According to HSE03, PdNi2AgSn2 (Cmmm) has a D(E) averaged from about 0.2 eV below to about 0.2 eV above E_F of 0.415 states/eV per atom.
At the DFT-LDA level, Pb2SeTe (P4/nmm) (+2.4% biaxial strain in the (001) plane) (remark: doubtful) shows an E_strain of 15.03 meV atom⁻¹.
At the DFT (r2SCAN) level, Ag2CuMg (Pmm2) shows an atomic volume of 16 A^3/atom.
According to PET-MAD-S 1.6 (machine-learned potential), CsAg2Bi (Pmmn) has a Hill shear modulus of 8.49 GPa, a modulus of elasticity (Hill average) of 21.98 GPa, a maximum zone-centre vibrational frequency of the computational cell of 159.7 cm⁻¹, a Poisson's ratio (Voigt–Reuss–Hill average) of 0.295, a longitudinal sound velocity v_l (polycrystalline) of 2.095 km s⁻¹ and a v_t (polycrystal) of 1.130 km s⁻¹.
According to EAM (force field), WMo4 (C2/m) has a lowest zone-center optical phonon frequency (negative if imaginary) of 133.5 cm⁻¹.
According to DFT (r2SCAN), ZrTi2AgN (P4/mmm) has a D(E) averaged from about 0.4 eV below to about 0.4 eV above E_F of 0.739 states/eV per atom.
According to rVV10, Ge2SSe3 (P-1) has an atomic volume of 23 A^3/atom.
At the DFT (PBEsol) level, CaMg3H4As4 (P2) shows a lowest zone-center optical phonon frequency (negative if imaginary) of 65.86 cm⁻¹.
According to DFT (PBEsol), AcHgO6I (P312) (+3% biaxial strain in the (0001) plane) has an atomic volume of 16 A^3/atom.
According to PET-OMat-S (machine-learned potential), Sr2HfO4 (Pbam) (+1.5% biaxial strain in the (001) plane) has an atomic volume of 15 A^3/atom.
According to DFT-LDA, KNaTeBr2Cl4 (C2) (remark: doubtful: it includes the strain energy of another functional's geometry) has a formation energy from the elements of -1.3 eV per atom.
According to DFT-LDA, PbGe2Br6 (C2/m) (remark: doubtful: it relaxed to a cell whose proportions differ from the given one's by over 8%) has a formation energy from the elements of -1.0 eV per atom.
At the DFT (PBEsol) level, Ta2GaC MAX phase (P63/mmc) (-1.2% biaxial strain in the (0001) plane) shows a D(E) averaged from about 0.2 eV below to about 0.2 eV above E_F of 0.365 states/eV per atom, an E_strain of 3.914 meV atom⁻¹ and an average in-plane stress (tensile positive) of -3.963 GPa.
According to PBEsol+U, EuNiGe3 (I4mm) has a net magnetic moment μ of 1.4 μB/atom. In the lab, it shows a saturation moment per atom of 1.4 μB (BaNiSn3-type tetragonal, single crystal, in a saturating field, 1.8 K, single-crystal magnetisation).
According to MVS, La3Bi6SbAs2 (C2/m) (+1% biaxial strain in the (010) plane, other dimensions held) has a D(E) averaged from about 0.4 eV below to about 0.4 eV above E_F of 0.555 states/eV per atom.
According to PET-OMat-S (machine-learned potential), InGaAl2N4 (I-42m) has a lowest zone-center optical phonon frequency (negative if imaginary) of 171.5 cm⁻¹.
At the SOGGA level, MgGa2S4 (P-42m) shows a theoretical E_g^dir of 2.190 eV.
According to DFT (r2SCAN), Na2SrSnS4 (I-42m) has a hole effective mass (harmonic mean over directions) of 0.962 m_e.
According to DFT (r2SCAN), HgMn3STe3 (Amm2) (remark: not the ground state) has a D(E) averaged from about 0.2 eV below to about 0.2 eV above E_F of 0.061 states/eV per atom, a spin polarization near E_F of 58.86 % and a maximum local spin moment of 4.568 Bohr magnetons.
At the mBJ level, In2Al2N3As (C2) shows a theoretical energy band gap of 0.9 eV.
At the DFT (PBEsol) level, BaSr2Cd (I4/mmm) shows a D(E) averaged from about 0.2 eV below to about 0.2 eV above E_F of 0.948 states/eV per atom, a Hill shear modulus of 10.64 GPa, a modulus of elasticity (Hill average) of 26.15 GPa, an elastic tensor component C11 of 29.45 GPa, an elastic tensor component C12 of 9.12 GPa and an elastic tensor component C13 of 11.35 GPa.
At the DFT (r2SCAN) level, Ba2CuNiO4 (C2/m) (-2% biaxial strain in the (001) plane) shows an atomic volume of 15 A^3/atom.
At the r2SCAN+D3(BJ) level, SiCl4 (C2/c) (at 3 GPa) shows a lowest zone-center optical phonon frequency (negative if imaginary) of 65.99 cm⁻¹.
At the DFT (r2SCAN) level, NbWMo4 (P3m1) shows an atomic volume of 16 A^3/atom.
At the DFT (r2SCAN) level, beta-Al2TiO5 shows an atomic volume of 10 A^3/atom.
At the DFT (r2SCAN) level, SrRu2SiP (I4mm) shows a formation energy from the elements of -0.9 eV per atom.
According to hybrid DFT (HSE06), MgTe (F-43m) (-3.6% uniaxial strain along [001]) has a theoretical E_g^dir of 3.188 eV. In experiments on unstrained MgTe (F-43m), the band gap is 3.5 eV (quoted in the Experimental column of Table 1).
According to r2SCAN+D3(BJ)-ATM, HgBe2S2Se (R3m) has a formation energy from the elements of -0.7 eV per atom.
At the PET-OMat-S (machine-learned potential) level, Y2IrAgC (P4/mmm) shows an atomic volume of 20 A^3/atom.
According to r2SCAN+D3(BJ), GeSiC2 (P-4m2) has an atomic volume of 11 A^3/atom.
According to LAK, TaMo2 (P4/nmm) (remark: doubtful: it includes the strain energy of another functional's geometry) has a formation energy from the elements of -0.1 eV per atom.
According to DFT (PBEsol), In4As2NP (Cm) has a longitudinal sound velocity v_l (polycrystalline) of 4.216 km s⁻¹, a v_t (polycrystal) of 2.128 km s⁻¹ and a Debye temperature derived from elastic moduli of 246.9 K.